Computed values

We ran TASK on InY₂Zn (Fm-3m) (under biaxial strain of +1% in the (110) plane) and found that its DOS within ~0.2 eV of EF is 0.557 states/eV per atom and its mean Fermi speed is 4.723 10⁵ m/s.

When C₂HfNNb₂ (P3m1) is calculated with PET-OMat-S (machine-learned potential) (remark: without LO-TO splitting), the highest optical phonon frequency at Γ is 616 cm-1.

We ran PBEsol on In2PdNi (P4/mmm) and found that its ΔEf is -0.3 eV atom⁻¹.

When MgLaCu (P4/nmm) is calculated with HSE06 (remark: without LO-TO splitting), the highest optical phonon frequency at Γ is 279 cm-1.

We ran r2SCAN on PtRu₇ (Fmm2) and found that its resistivity ρ at 300 K is 12 μΩ·cm.

When HfN₆Ti₂Zr₃ (P-3m1) is calculated with N12, the ΔEf is -1.6 eV atom⁻¹.

When Cd₂S₂SeSn (P3m1) is calculated with optPBE-vdW, the elastic stiffness c44 is 28.35 GPa, the ν_VRH is 0.312, the longitudinal wave speed cL in a polycrystal is 4.076 km s⁻¹, the isotropic aggregate VS is 2.131 km s⁻¹ and the Debye temperature from elastic constants is 247.9 K.

When Ge₃N₂O₃ (Cmcm) is calculated with HSE06, the effective mass of electrons is 0.25 m0.

We ran PET-MAD-S 1.6+D3(BJ) (machine-learned potential) on As₆Ga₇N (I-4m2) and found that its lowest zone-centre optic mode frequency (negative when imaginary) is 50.40 cm-1, its average κL at 300 K is 8.873 W/(m K), its phonon thermal conductivity perpendicular to the c-axis at 300 K is 9.938 W/(m K) and its average κL at 300 K (isotopically pure) is 8.946 W/(m K).

When AlNbO₆Pb₂ (Fm-3m) is calculated with HSE06, the ΔEf is -2.2 eV atom⁻¹.

When Zn4Se3Te (P3m1) is calculated with PBEsol+D3(BJ) (remark: doubtful: it includes the strain energy of another functional's geometry), the ΔEf is -0.5 eV atom⁻¹.

We ran PBEsol on Rh₉Ta₂Zr (P-3m1) (+2% uniaxial strain parallel to [11-20]) and found that its lowest zone-centre optic mode frequency (negative when imaginary) is 94.84 cm-1.

We ran AM05 on rhombohedral LaAlO3 (R-3c) and found that its calculated energy band gap is 3.8 eV. In experiments on it, the band gap is 5.6 eV (single crystal, optical measurement).

We ran SevenNet-l3i5 (machine-learned potential) on Bi₂CaO₆Pd (R3) and found that its mean atomic volume is 15 Å³ per atom.

When L12 Ir₃Ta (Pm-3m) (P = 6 GPa) is calculated with rMS-RPBEl, the DOS within ~0.2 eV of EF is 0.332 states/eV per atom and the mean Fermi speed is 6.459 10⁵ m/s.

We ran HSE06 on Ba₃Bi₂FeO₉ (P-3m1) and found that its ΔEf is -1.9 eV atom⁻¹.

When Au₂InSbSn₂ (P-4m2) is calculated with HISS, the mean atomic volume is 25 Å³ per atom.

We ran PET-OMAD-S (machine-learned potential) on Al₂Ga₃N₃Sb₂ (R3m) and found that its mean atomic volume is 16 Å³ per atom.

When GaHfMo (I4mm) is calculated with PBEsol, the Debye temperature from elastic constants is 324.0 K.

When Ti4IrAg (P4/mmm) (at 4 GPa) is calculated with r2SCAN, the a is 2.996 Å, the unit-cell edge length c is 10.61 Å, the mass density is 8.569 g cm⁻³, the average nearest-neighbor distance is 2.728 Å, the shortest bond length from Ti to its first coordination sphere is 2.661 Å and the maximum first-shell Ti–neighbour separation r_max is 3.384 Å.

We ran PBEsol on ScZnAlO4 (R3m) and found that its effective mass of electrons is 0.40 m0.

When AlHfPd₂ (P6₃/mmc) is calculated with LDA (remark: doubtful: it includes the strain energy of another functional's geometry), the ΔEf is -0.9 eV atom⁻¹.

When Ir₄ScY (F-43m) is calculated with PET-MAD-S 1.6 (machine-learned potential), the incompressibility is 182 GPa.

When Ca₂Ra₃Se₃SrTe₃ (Cm) is calculated with PET-MAD-S 1.6 (machine-learned potential), the mean atomic volume is 37 Å³ per atom.

We ran PBEsol on AlHfSe (P4/nmm) (cell parameters taken from HfGaSe) and found that its DOS within ~0.2 eV of EF is 0.429 states/eV per atom, its direction-averaged ωp is 4.358 eV, its in-plane Drude plasma frequency is 5.129 eV, its ħω_p,c is 2.088 eV, its orientationally averaged ρλ figure of merit is 16.19 10⁻¹⁶ Ω m² and its (ρλ)_ab is 12.91 10⁻¹⁶ Ω m².

We ran r2SCAN on Ag₂CaCu₄ (I4/mmm) and found that its DOS within ~0.2 eV of EF is 0.325 states/eV per atom.

We ran AM05 on MnMo₂W (F-43m) and found that its DOS within ~0.2 eV of EF is 0.962 states/eV per atom and its mean Fermi speed is 3.209 10⁵ m/s.

We ran r2SCAN+D3(BJ)-ATM on Ba3Lu4O9 (R3) (+2.25% shear strain between [1-100] and [0001]) and found that its mean clamped-ion dielectric constant is 4.012 and its directionally averaged long-wavelength refractive index is 2.003.

We ran PET-MAD-S 1.6 (machine-learned potential) on F₆PTl (R-3) and found that its Voigt–Reuss–Hill shear modulus is 8.18 GPa, its E_VRH is 21.75 GPa, its elastic stiffness c11 is 38.29 GPa, its elastic stiffness c12 is 12.00 GPa, its elastic stiffness c13 is 11.28 GPa and its elastic stiffness c33 is 46.53 GPa.

We ran DSH on Cd₂O₄Rb₂Sr (C2/m) and found that its calculated energy band gap is 4.0 eV.

We ran r2SCAN on CsGaC2S6 (R-3) (remark: doubtful) and found that its static relative permittivity is 13.

We ran PET-OMAD-S (machine-learned potential) on Sn2GeSi5 (Cmm2) and found that its Debye temperature from elastic constants is 338.6 K.